Computed values

## CaGaN (P4/nmm)
vdW-DF3-opt2 results
volume: 15.8 Å3/atom
experiment: volume 16.05 Å³/atom (diffraction)

## NiWO4 (P2/c)
SCAN+rVV10 results
remark: not the ground state
computed E_gap: 1.94 eV
experiment: band gap 2.97 eV (wolframite)